Calculated properties

hexagonal GaAsO3 in P6322 by r²SCAN -> formation energy from the elements -1.7 eV/atom
tetragonal CsCu4Sb3 in P4/mmm by r2SCAN+rVV10 -> formation energy from the elements -0.1 eV/atom
monoclinic iron(III) oxide (Fe2O3) in C2/m by r2SCAN+U -> formation energy from the elements -1.7 eV/atom [experiment: Fe2O3 (α, haematite, corundum type, R-3c): formation enthalpy = -822 kJ/mol, or -1.7 eV/atom (298 K)]
tetragonal Hf2ZrTi2Os5Ir5Al5 in I-4m2 by r²SCAN -> formation energy from the elements -0.9 eV/atom
BaMoS4 in C2/m by vdW-DF3-opt2 -> formation energy from the elements -1.1 eV/atom
orthorhombic Ba6Mg20In3 in Imm2 by r²SCAN -> formation energy from the elements -0.2 eV/atom
rhombohedral copper(II) telluride (CuTe) in R3m, nonmagnetic calculation by r²SCAN -> formation energy from the elements -0.1 eV/atom [experiment: CuTe (Pmmn): formation enthalpy = -23.5 kJ/mol, or -0.122 eV per atom (give or take 0.016, at 298 K, from the electromotive force of cells)]
monoclinic Li3GdI6 in C2/m by r²SCAN -> formation energy from the elements -1.5 eV/atom